When GaAl₄As₂Sb₃ (space group I-4m2) (-0.5% biaxial strain in the (001) plane) is calculated with r2SCAN+D4, the volume is 26.3 Å^3/atom. When CuPd₄In (space group Cmmm) is calculated with PBEsol, the volume is 14.8 Å^3/atom. When NaLuTe2 (space group P63/mmc) is calculated with r²SCAN, the volume is 31.3 Å^3/atom. We ran optPBE-vdW on HfZrSe₁₀ (space group Amm2) (-3.6% biaxial strain in the (001) plane) and found that its volume is 25.9 Å^3/atom. As measured, unstrained Pd3Sn (Pm-3m) has a volume of 15.71 Å³/atom (diffraction). When L12 Pd3Sn (space group Pm-3m) (-2% biaxial strain in the (001) plane) is calculated with LAK, the volume is 17.0 Å^3/atom. When Mg₄Sn₄Te₃SSe₄ (space group P1) is calculated with PBEsol, the volume is 25.2 Å^3/atom. We ran HSE06 on LaPt₂Ga₂ (space group P4/nmm) and found that its volume is 19.4 Å^3/atom. When Co₄Zn₃Sn (space group I4/mmm) is calculated with SCAN+rVV10, the volume is 12.0 Å^3/atom. When Pt₃RhCo₆ (space group P3m1) is calculated with HSE06, the volume is 13.4 Å^3/atom. We ran PBEsol on Al₅PSb₄ (space group I-4) (at 4.5 GPa) and found that its volume is 25.5 Å^3/atom. When Sr3FeNb2O9 (space group P-3m1) is calculated with PBEsol, the volume is 12.7 Å^3/atom. We ran MACE-MPA-0 (machine-learned potential) on TiRhCu₂ (space group I4/mmm) (-1.5% uniaxial strain along [100]) and found that its volume is 13.4 Å^3/atom. When Cs₂TaBr₆ (space group P-3m1) is calculated with PBEsol, the volume is 33.4 Å^3/atom. In experiments on unstrained CsPbBr3 (Pnma), the volume is 39.66 Å³/atom (293 K, diffraction). When orthorhombic CsPbBr3 (space group Pnma) (-1.6% uniaxial strain along [010]) is calculated with PBEsol, the volume is 36.6 Å^3/atom. We ran r²SCAN on CuAu₃Ag₂In₄Sn₂ (space group Fmm2) and found that its volume is 22.4 Å^3/atom. We ran r²SCAN on LuScB2O6 (space group R-3) and found that its volume is 10.6 Å^3/atom. We ran HSE06 on Sc₄C₃ (space group I-43d) (+0.5% biaxial strain in the (001) plane) and found that its volume is 13.5 Å^3/atom. We ran PBEsol on La2Pt (space group Pnma) and found that its volume is 27.5 Å^3/atom. When Ga₂Al₂N₃P (space group Cm) (+1% uniaxial strain along [001]) is calculated with PBEsol, the volume is 13.0 Å^3/atom. When LiTmS₂ (space group R-3m) is calculated with PBEsol, the volume is 19.0 Å^3/atom. We ran PBEsol on NaCdCl3 (space group R-3) and found that its volume is 24.4 Å^3/atom. When BaAgInGa₂ (space group Imm2) is calculated with SevenNet-l3i5 (machine-learned potential), the volume is 25.3 Å^3/atom. Experimentally, C34H30N4S2 (P-1) at ambient pressure has a volume of 10.35 Å³/atom (293 K, diffraction). We ran LDA on C₃₄H₃₀N₄S₂ (space group P-1) (at 4 GPa) and found that its volume is 7.5 Å^3/atom. We ran PBEsol on Zr₈Co₂N (space group C2/m) and found that its volume is 18.2 Å^3/atom.